Calculations on bcc argon [Im-3m, No. 229] with HSE06+D3 yield a computed smallest direct gap of 10.19 eV and an energy relative to the fcc structure of 3.45 meV/atom. As measured, Ar (Fm-3m) has a band gap of 14.2 eV (exciton series limit in absorption and reflection). Calculations on monoclinic CH8AsN3O4 [P2_1/c, No. 14] (at a pressure of 4 GPa) with HSE06+D3 yield a computed smallest direct gap of 5.780 eV.